Computed values

| Compound | Symmetry | Theory | Volume [Å³/atom] | observed |
|---|---|---|---|---|
| MnFe2Co | #216 | GGA-PBE | 11.4 | - |
| spinel Y2MgSe4 | - | r²SCAN+rVV10 | 27.8 | - |
| Cs7Au5O2 | #71 | r²SCAN+rVV10 | 34.1 | volume 35.40 Å³/atom (diffraction) |
| YAuSi | P63/mmc | GGA-PBE | 20.9 | YAuSi (P63mc): volume 20.03 Å³/atom (diffraction) |
| Ba3CuBeO5 | #11 | r²SCAN | 18.0 | - |
| ScMnP | #189 | r²SCAN | 15.4 | - |
| Eu2HBr4 | #166 | r²SCAN | 28.6 | - |
| Hg2IBr3 | P21 | r²SCAN+rVV10 | 33.5 | - |
| BaCuInSeS2 | Cmcm | r²SCAN+rVV10 | 23.0 | - |
| SrLuCuCoO5 | #99 | r²SCAN | 12.0 | - |
| K2ScCrF6 | Fm-3m | r²SCAN+U | 15.9 | - |
| KNaW4O12 | #123 | r²SCAN | 12.6 | - |
| Rb3Li2CrTe4 | P21/m | r²SCAN | 33.2 | - |
| Li5V3O8 | #22 | r²SCAN+rVV10 | 8.3 | - |
| Ti2TaTc | #99 | r²SCAN+rVV10 | 16.4 | - |
| FeNiSb2 | Pmma | r²SCAN | 17.6 | - |
| Na2Hf2As2O | #139 | r²SCAN | 20.2 | - |
| CsAl(CN2)2 | I-42d | r²SCAN+rVV10 | 20.4 | - |
| MnGa2 | #139 | r²SCAN+rVV10 | 15.3 | - |
| Mg2Mn3CrO8 | C2/m | r²SCAN | 10.6 | - |
| CrReF6 | I4/mmm | r²SCAN+U | 16.5 | - |
| Gd2Pd2In | #127 | r²SCAN | 22.4 | - |
| double perovskite Sr2TbRuO6 | - | r²SCAN | 13.8 | volume 13.80 Å³/atom (diffraction) |
| Cd(OH)Cl·2H2O | #8 | r²SCAN+rVV10 | 10.6 | - |
| CsLa2BiO6 | F-43m | r²SCAN | 17.1 | - |
| LaYCu2Se4 | #156 | r²SCAN | 24.3 | - |
| Tl3NbTe4 | #121 | r²SCAN+rVV10 | 39.0 | - |
| NaBaInP2 | #119 | HSEsol | 24.4 | - |
| GdPd6Pt2Bi | #38 | r²SCAN | 16.9 | - |
| foordite tin niobate | - | r²SCAN | 13.0 | volume 12.87 Å³/atom (diffraction) |
| NbMn2Co4Si | #123 | r²SCAN | 12.1 | - |
| Fe(OH)3 (iron trihydroxide) | #161 | r²SCAN+rVV10 | 7.7 | - |